Simulation summary

DFT (PBEsol) gives SrCaSn2O6 in P4/mmm a density of 5.801 g/cm3, an avg. NN distance rNN of 2.183 angstrom, a lattice parameter a of 4.042 angstrom, a c of 8.081 angstrom and a mean bond length between the Sn site and its 6 nearest neighbours of 2.021 angstrom.
DFT (PBEsol) predicts that Co2Ni3Cu2 in Cm (-1.6% uniaxial strain along [001]) has an average volume per atom of 10.6 Å³ per atom.
DFT (PBEsol) predicts that BaAl₂HfO₆ in I4̄2m has a harmonic mean of the directional hole effective masses of 0.961 m₀.
DFT (PBE) predicts that Sr₂LaIrO₆ in R3̄ (fixed Ba₂LaIrO₆ cell) has an avg. NN distance rNN of 2.173 angstrom and a mean bond length between the Sr site and its 12 nearest neighbours of 3.069 angstrom.
HSE06@PBE predicts that NaAgCl₂ in P3̄m1 ((0001)-plane biaxial strain: -2.25%) has a calculated smallest valence-to-conduction band gap at the same k-point of 3.133 eV.
r2SCAN+D3(BJ) gives Cu₂O in Pn3̄m an average volume per atom of 12.7 Å³ per atom. Experiment gives it a volume of 12.96 Å³/atom (diffraction).
PET-OMat-S+D3(BJ) (machine-learned potential) gives 2H-WSe₂ in P6₃/mmc (-3% axial strain in the [0001] direction) an average volume per atom of 19.5 Å³ per atom. Experimentally, unstrained WSe2 (P63/mmc) has a volume of 20.15 Å³/atom (diffraction).
DFT (PBEsol) gives nickeline (NiAs) (at 5 GPa) an electronic DOS in a window of about ±0.2 eV centered on the Fermi energy of 0.554 states/eV per atom and a Fermi velocity averaged over the Fermi surface of 5.419 10⁵ m/s.
DFT (PBE) gives TiMo in Cmmm an average volume per atom of 15.9 Å³ per atom.
DFT (r2SCAN) gives Hf₅WCN₅ in P3m1 (at 8 GPa) an average volume per atom of 11.2 Å³ per atom.
DFT (r2SCAN) predicts that ordered Zr₀.₅Hf₀.₅O₂ in I4̄m2 has an average volume per atom of 14.1 Å³ per atom.
rVV10 gives CrNbS₄ in P6̄m2 (at 2 GPa) (remark: doubtful) a lowest Γ-point phonon frequency excluding acoustic modes (imaginary reported as negative) of 31.20 cm-1.